Computed values

Calculations on the monoclinic GeSi3C3Sn(010) surface (Cm) (6.9 Å film) with PET-MAD-S 1.6 (machine-learned potential) yield a surface energy of 1.8 J/m².
With PBE+D3(BJ), we obtain for a Bi dopant on a Te site (BiTe) in hexagonal GaInSeTe (P-6m2) (1 in 8) a lattice constant a of 4.023 Å, a lattice constant c of 16.74 Å, a mean distance from the doped site to its 3 nearest neighbours of 2.931 Å and a change in volume per atom of -0.155 %.
Calculations on the hexagonal SnKAs(10-10) surface (P63mc) (10.7 Å film) with rev-vdW-DF2 yield a work function of 3.2 eV.
Calculations on the vacancy-ordered double perovskite Cs2TeCl6(111) surface (Fm-3m) (18.1 Å film) with revTPSS yield an electron affinity of 3.2 eV.
With RPBE, we obtain for the (010) surface of AlTaO4 (C2/c) (10.0 Å film) (remark: doubtful: it includes the strain energy of another functional's geometry) a surface energy of 1.1 J/m².
With r2SCAN, we obtain for the hexagonal Ga2Ca(10-10) surface (P63/mmc) (11.5 Å film) (remark: doubtful: the cells may differ in a second way, such as a distortion that only some of them made, so their differences needn't come from the stated change) a surface energy of 1.3 J/m².
Calculations on triclinic ScYGeSiO7 (P1) with PBE (remark: doubtful) yield a hole mass (harmonic mean over directions) of 2.494 m_e.
Calculations on a thin film exposing the (001) face of Ta (about 10 Å thick, with Au for the outermost Ta) with PBE yield a density of states within about 0.2 eV of the Fermi level of 0.934 states/eV per atom.
Experiment gives As (R-3m) a work function of 3.75 eV (flagged relatively uncertain, photoemission). Calculations on a freestanding sheet of orthorhombic As (Cmce) (4 layers) with rSCAN yield a work function of 4.3 eV.
Calculations on the rhombohedral PdNi(11-20) surface (R-3m) (6.6 Å film) with PBE yield a work function of 4.4 eV.
Calculations on orthorhombic ordered Hf0.8Zr0.2N (Immm) with PBE yield a lattice constant a of 3.212 Å, a lattice constant b of 4.545 Å, a lattice constant c of 16.10 Å, a density of 12.37 g/cm³, a mean distance to the nearest neighbour of 2.258 Å and a shortest distance between two atoms of 2.241 Å.
Calculations on a neutral O vacancy (site 3 of 4) in La2ReO5 (P4/n) (32-atom cell) with PBEsol yield a computed gap between filled and empty levels of 0.000 eV.
With PBE, we obtain for a neutral N vacancy defect (VN) in alpha-LiSiNO (32-atom cell) a net spin moment of the cell of 1 μB and a largest spin moment on one atom of 0.067 μB.
With LDA, we obtain for a neutral Al-on-Ga antisite defect (AlGa) (site 1 of 3) in trigonal Ga3AlN2P2 (P3m1) (under +2.4% of biaxial strain in the (0001) plane, 32-atom cell, from the pure elements) (remark: doubtful: it includes the strain energy of another functional's geometry) a formation energy of -1.2 eV.
Calculations on the O3-CoLiO2(11-20) surface (7.0 Å film) with PBE (remark: doubtful: it includes the strain energy of another functional's geometry) yield a surface energy of 2.2 J/m².
As measured, InSe (layered, R3m) has an electron affinity of 4.45 eV (few layers). Calculations on a freestanding sheet of ε-InSe (1 layer) with PBE+D3(BJ) yield an electron affinity of 4.4 eV.
With PBE, we obtain for the (110) facet of diaspore (HAlO2) (Pnma) (6.9 Å film) a computed smallest direct gap of 3.449 eV.
With PBE, we obtain for the half-Heusler FeNbSb(110) surface (8.4 Å film) (remark: doubtful) a work function of 4.1 eV.
With rev-vdW-DF2, we obtain for a freestanding sheet of brucite (MgH2O2) (3 layers) a hole mass (harmonic mean over directions) of 1.010 m_e.
With r2SCAN, we obtain for a vanadium dopant on a Si site (next to 3 N and 1 O) in monoclinic BaSi6N8O (Cm) (1 in 12) a lattice constant a of 10.93 Å, a lattice constant b of 8.193 Å, a lattice constant c of 4.881 Å, a mean distance from the doped site to its 4 nearest neighbours of 1.819 Å and a change in volume per atom of 2.230 %.
Calculations on a neutral Al vacancy (site 2 of 2) in dhcp Al (P63/mmc) (48-atom cell) with PBEsol yield a density of states within about 0.4 eV of the Fermi level of 0.395 states/eV per atom.
With PBE, we obtain for neutral H at an interstitial site (H_{i}) in tetragonal IrO2 (P42/mnm) (24-atom cell, Ir-rich) (remark: doubtful: it includes the strain energy of another functional's geometry) a formation energy of 0.3 eV.
With HSE06@PBE, we obtain for the orthorhombic AlGa2AsSb2(010) surface (Imm2) (8.6 Å film) an electron affinity of 3.7 eV.
With PBEsol, we obtain for a N dopant on an O site (NO) (site 3 of 5) in orthorhombic Ti3SrBa2O9 (Amm2) (5.56% N) a net spin moment of the cell of 0.999 μB and a largest spin moment on one atom of 0.468 μB.